Computed values

Crystal; Symmetry; System; Method; Remark; Result; experiment
ZrHf3S4Se4; P2/m, No. 10; -; rVV10; -; "calculated max. energy gap near EF 0.415 eV; calculated energy gap between occupied and unoccupied states 0.415 eV"; -
wolframite-type WMgO4; -; -; DD-RSH-CAM; -; "calculated max. energy gap near EF 6.256 eV; calculated energy gap between occupied and unoccupied states 6.256 eV"; band gap = 4.06 eV (wolframite, direct, optical absorption)
GaAl7P8; P3m1; neutral Li interstitial, 48-atom cell; PBEsol+D3; -; "calculated max. energy gap near EF 1.544 eV; calculated energy gap between occupied and unoccupied states 0.000 eV"; -
In4S3Se3; Cm; P substituting for Se (site 2 of 3), 1 in 9; HISS; doubtful; calculated max. energy gap near EF 1.617 eV; -
NaC4N3; P-1, No. 2; -; HSE06 hybrid DFT; -; "calculated max. energy gap near EF 4.949 eV; calculated energy gap between occupied and unoccupied states 4.949 eV"; -
scheelite-type ZrSiO4; -; copper substitutional on zirconium, 1 in every 8 substituted; HSE06 hybrid DFT; -; "calculated max. energy gap near EF 3.744 eV; calculated energy gap between occupied and unoccupied states 0.133 eV; total spin magnetic moment of the cell 3 μ_B; maximum site-projected spin moment 1.000 μ_B"; undoped ZrSiO4 (phase not stated): band gap = 6.5 eV
SnSrO3; Imma, No. 74; iridium substitutional on tin, 1 in every 6 substituted; HSE06 hybrid DFT; doubtful; calculated max. energy gap near EF 1.669 eV; undoped SnSrO3 (Pnma): band gap = 3.88 eV (powder, optical absorption edge)
ScSr2O3F; P4/nmm, No. 129; neutral fluorine vacancy, periodic cell with 28 atoms; HSE06 hybrid DFT; -; "calculated max. energy gap near EF 2.405 eV; calculated energy gap between occupied and unoccupied states 0.966 eV; total spin magnetic moment of the cell 1 μ_B; maximum site-projected spin moment 0.033 μ_B"; undoped ScSr2O3F (K2MgF4-type layered perovskite, I4/mmm): band gap = 5.38 eV (powder, diffuse reflectance spectroscopy)